At the PBEsol, with the gap widened to HSE06's level, BeZnSi2As4 (I-4) shows an electronic permittivity with the gap widened to HSE06's of 10.3 and a static permittivity with the gap widened to HSE06's of 11.6.
At the HSE06+D3 level, lead metastannate (PbSnO3) (R-3) shows a volume of 16 Å³/atom. In the lab, PbSnO3 (Fd-3m) shows a volume of 15.39 Å³/atom (diffraction).
At the DFT-PBEsol level, ZnAgSr3 (P21/m) shows a bulk modulus of 23 GPa.
According to DFT (r2SCAN), Nb7B4C4 (Immm) has a density of 7.51 g/cm³, an energy above competing phases of -6 meV/atom, a cohesive energy of 7.42 eV/atom and a states at Fermi level of 0.19 per eV per atom.
At the r2SCAN+U level, scandium phosphate (ScPO4) (Cmcm) shows a magnetic moment of 0.0 μB/atom.
According to DFT (r2SCAN), a (021) slab of SnNi3 (Pmmn) (NSP calculation) has a surface energy of 1.6 J/m2.
According to r2SCAN+U, trirutile-type Li2MoF6 (P42/mnm) has a formation energy of -3.0 eV/atom.
According to DFT (r2SCAN), Ni8Pd3As4 (Fm-3m) has a ratio of the second-greatest to the greatest of the three principal plasma energies of 1, a share of sunlight that a flat surface absorbs of 42 %, a transmittance of daylight through a film 10 nm thick of 27 %, a plasmonic quality −ε1/ε2 at 633 nm of 0.15, a reflectance at 633 nm of 55 % and a contrast of the reflectance between polarisations at 633 nm of 0 points.
At the r2SCAN+rVV10 level, a (0001) slab of W7Ti (R-3m) shows a work function of 3.8 eV.
At the G0W0 with spin-orbit coupling level, GaBiO3 (Pcca) shows a calculated band gap of 3.3 eV.
At the hybrid DFT (HSE06) level, orthorhombic lanthanum lutetium oxide shows a calculated band gap of 6.4 eV. Measurements on it find an optical gap of 5.6 eV (at an unstated temperature, on a single crystal).
At the r2SCAN's bands fitted to HSE06's (with spin-orbit coupling) level, Mg4Te3Se (P-43m) (temperature: 300, bands: hse06, carriers: electrons, doping: 19) shows a band gap of the bands used, in HSE06 with spin-orbit coupling of 2.74 eV.
At the DFT-PBEsol level, Tl4K3Te4 (Immm) shows a formation energy of -0.5 eV/atom.
According to r2SCAN+rVV10, Na2In2GeS6 (Cc) has a volume of 25 Å³/atom. In the lab, it shows a volume of 25.07 Å³/atom (293 K, diffraction).
According to hybrid DFT (HSE06), HgCu2SiS4 (I-42m) has a calculated least direct gap of 1.59 eV.
At the r2SCAN+U level, a (010) slab of MnZnAg2O4 (P2/m) (remark: may be polar) shows a surface energy of 1.1 J/m2.